- rhombohedral LaGaO3 (R-3c), +1.2% uniaxial strain along [1-100]: DFT (r2SCAN) (remark: without LO-TO splitting) ω_max(Γ) 711 1/cm
- orthorhombic ordered Ga0.6Al0.4P0.6Sb0.4 (Imm2), -3% (001) biaxial strain: DFT (r2SCAN) (remark: without LO-TO splitting) ω_max(Γ) 432 1/cm
- Mn2CuSi (P4/mmm): PBEsol+DMFT highest long-lived on-site d-electron moment in the paramagnetic (PM) phase 2.369 Bohr magnetons, max. d-shell μ_inst 2.867 Bohr magnetons
- tetragonal CuAgB2S4 (I-4), +2.4% (100) biaxial strain, out-of-plane dimension fixed: hybrid DFT (HSE06) lowest zone-center optical phonon frequency (negative if imaginary) 64.19 1/cm
- monoclinic ordered BeSiP0.5Sb1.5 (C2): WC calculated E_gap 0.45 eV
- tetragonal VHfCN (I-4m2), in the TiHfCN lattice: DFT (r2SCAN) calculated E_gap 0.00 eV
- orthorhombic ordered Si0.5Sn0.5 (Pmm2): hybrid DFT (HSE06) calculated minimum vertical band gap 0.959 eV
- rhombohedral Mg2Zn5Se7 (R3m): DFT-PBEsol electron effective mass 0.12 mₑ
- VWSe2Te2 (P3m1): r2SCAN+rVV10 crystallographic density Dx 7.770 g/cm3, mean nearest-neighbour (NN) spacing 2.583 Å, lattice parameter a 3.441 Å, c-axis lattice parameter 13.50 Å, average distance from the V site to its 6 nearest neighbors 2.594 Å
- Cu3Au-type MnNi3, +1.6% (001) biaxial strain, out-of-plane dimension fixed: DFT (LDA) DOS near EF (about ±0.2 eV) 1.326 states/eV per atom, ⟨vF⟩ 2.127 10⁵ m/s, spin polarization around the Fermi energy 14.34 %, maximum spin magnetic moment on a single atom 2.989 Bohr magnetons [measured: unstrained MnNi3 (Pm-3m): ordered moment = 3.2 μB (for Mn, ordered alloy)]
- tetragonal CaOs2Al3 (P4/mmm): DFT-PBEsol lowest zone-center optical phonon frequency (negative if imaginary) 83.23 1/cm
- AgAlSe2 (P-4m2): PET-OMAD-S (machine-learned potential) average volume per atom 24.1 Å³/atom [measured: AgAlSe2 (I-42d): volume = 23.83 Å³/atom (diffraction)]
- rhombohedral Ta2V3Cr (R-3m), in the Zr2V3Cr lattice: hybrid DFT (HSE06) calculated E_gap 0.00 eV
- TaNbMo2 (Pm): DFT-PBEsol Poisson's ratio (Hill) 0.340, vL (polycrystal) 5.434 km/s, aggregate shear-wave velocity VS 2.676 km/s, θD from the mean sound velocity 352.6 K
- Zn2Si2P3Sb (C2): SevenNet-l3i5 (machine-learned potential) formation energy per atom -0.22 eV per atom
- V4C2AsSe (P-6m2): DFT-PBEsol bulk modulus B0 210 GPa
- Mg4STe2Se (Pm): DFT-PBEsol static dielectric constant ε0 7.8
- AlIn3O4F4 (P3m1): DFT (r2SCAN) static dielectric constant ε0 8.3
- rhombohedral MoSeTe (R3m), -1.5% (0001) biaxial strain: rev-vdW-DF2 calculated minimum vertical band gap 1.440 eV
- monoclinic HfSnPt2Se8 (P2/m): MACE-MPA-0+D3(BJ) (machine-learned potential) bulk modulus B0 47 GPa
- MoCr7 (I4/mmm): PET-OMat-S (machine-learned potential) lowest zone-center optical phonon frequency (negative if imaginary) 173.3 1/cm
- tetragonal NaMgBN2 (I-4m2), uniaxially strained by -0.75% along [001]: DFT (r2SCAN) (remark: without LO-TO splitting) ω_max(Γ) 1714 1/cm
- rhombohedral ordered Sr1.5Ca0.5NCl (R-3m): optB88-vdW (remark: doubtful: it includes the strain energy of another functional's geometry) formation energy per atom -1.69 eV per atom
- Ti6O (P-31m), +2% biaxial strain in the (11-20) plane, other dimensions held: DFT (r2SCAN) DOS near EF (about ±0.2 eV) 0.754 states/eV per atom, E_strained − E_unstrained 12.24 meV/atom, mean in-plane stress (negative in compression) 6.052 GPa